[DD-r2SCANH] O1-nickel dioxide: theoretical band gap = 1.9 eV
[LAK] Pt2NbCd (space group P4/mmm) (remark: doubtful): ⟨v_F⟩ = 6.185 10⁵ m/s
[PET-OMAD-S (machine-learned potential)] BaPt2As2 (space group I4/mmm): enthalpy of formation = -0.7 eV per atom
[DFT-HSE06] cobalt distannide (space group I4/mcm), +3% strain applied along the [110] axis: density of states N(E) averaged over approximately E_F ± 0.2 eV = 0.315 states/eV per atom, E_strained − E_unstrained = 9.090 meV atom⁻¹, uniaxial stress (+ tensile, − compressive) = 5.139 GPa
[DFT-PBEsol] In6TeS12 (space group R-3): ρ = 4.659 g cm⁻³, mean distance to the closest neighbouring atom = 2.543 Å, cell parameter a = 11.34 Å, c = 11.52 Å, average nearest-neighbor distance at the 7-coordinate In site = 2.822 Å
[HSE12s+SOC] In4NiPd2 (space group R-3m): V/N = 20 Å³/atom
[DFT-PBEsol] V6GeSi (space group Pm-3): enthalpy of formation = -0.5 eV per atom
[MACE-MPA-0 (machine-learned potential)] MAX-phase GaTa2C: V/N = 14 Å³/atom
[DFT-PBEsol] trigonal lithium hexafluorozirconate: mean electronic dielectric constant ε_∞ = 2.371, orientationally averaged refractive index in the long-wavelength limit = 1.540, signed birefringence (n_ε − n_ω) = 0.011
[vdW-DF2] AgSnSb (space group F-43m), +2.25% uniaxial strain along [001]: V/N = 31 Å³/atom
[DFT (LDA)] L12 Co3Ti (space group Pm-3m): density of states N(E) averaged over approximately E_F ± 0.2 eV = 1.303 states/eV per atom, ⟨v_F⟩ = 2.467 10⁵ m/s, largest local magnetic moment (spin contribution) = 0.000 μ_B
[AM05] InGa3O6 (space group R-3): theoretical lowest direct band-gap energy E_dir = 2.152 eV [measured: In0.5Ga1.5O3 (alloy, monoclinic beta-Ga2O3 type (dominant), C2/m): band gap 4.55 eV (film)]
[optB86b-vdW] NbW2Ta (space group Pm), with the lattice vectors of TaW2Mo: density of states N(E) averaged over approximately E_F ± 0.2 eV = 0.650 states/eV per atom, ⟨v_F⟩ = 6.266 10⁵ m/s
[DFT-r2SCAN] Ta3Si (space group Pm-3m): theoretical band gap = 0.0 eV [measured: Ta3Si (A15, Pm-3n): band gap 0 eV (a metal, no gap)]
[DFT-PBEsol] GaTi2LaC (space group P4/mmm): total magnetic moment per atom = 0.1 μB/atom
[DFT-PBEsol] Li2CsSb (space group Amm2): V/N = 32 Å³/atom